Computed values

We ran HSE06 on monoclinic Nb6Ta2Ti(001) surface (space group C2/m, no. 12) (20.1 Å thick layer) and found that its work function is 3.86 eV.

We ran HSE06 on C54 TiSi2 (space group Fddd) and found that its calculated band gap Eg is 0.00 eV. Experiment gives TiSi2 (Fddd) a band gap of 0 eV (a metal, no gap).

When monoclinic Pt2SSe3 (space group Cm, no. 8) is calculated with r²SCAN+D3(BJ), the cell volume per atom is 20.5 Å^3/atom.

When Zn on the Cd site (site 1 of 4) in rhombohedral Cd6S5Se (space group R3, no. 146) (1 in every 12 substituted) is calculated with PBEsol, the calculated largest spacing between adjacent energy levels near the Fermi level is 1.025 eV and the calculated HOMO-LUMO gap is 1.025 eV.

When Ni6In2Sn3Sb (space group Pmm2) is calculated with PBEsol, the Debye temperature derived from elastic moduli is 316.6 K.

When L12 GaFe3(311) surface (space group Pm-3m, no. 221) (6.5 Å thick layer) is calculated with r2SCAN, the mean density of states in a window of roughly ±0.2 eV centred on EF is 0.656 states/eV per atom, the spin polarization near the Fermi level is -43.42 % and the maximum local spin moment is 3.006 Bohr magnetons.

We ran HSE06 on NiAs-type NiPo(10-10) surface (14.4 Å thick layer) and found that its calculated band gap Eg is 0.00 eV.

When a neutral S-on-Sn antisite defect (site 5 of 8) in triclinic Sn8Ge2S9Se (space group P1, no. 1) (relative to the pure elements, supercell of 40 atoms) is calculated with PET-OMat-S (machine-learned potential), the E_f is 1.46 eV.

When AlP (space group P42/mnm) is calculated with PBEsol, the calculated band gap Eg is 1.67 eV. Experiment gives AlP (phase not stated) a band gap of 2.5 eV (rounded value).

We ran r2SCAN on Nb2Cr3Fe (space group R-3m) and found that its mean density of states in a window of roughly ±0.4 eV centred on EF is 0.799 states/eV per atom, its spin polarization near the Fermi level is 22.12 % and its maximum local spin moment is 2.502 Bohr magnetons.

We ran PBEsol on the (010) surface of PbSnS3 (space group Pnma) (7.8 Å film) and found that its surface energy is 0.41 J/m^2.

We ran PBEsol on orthorhombic SnCd2O4(110) surface (space group Pbam, no. 55) (9.7 Å thick layer) and found that its ionization potential is 5.27 eV.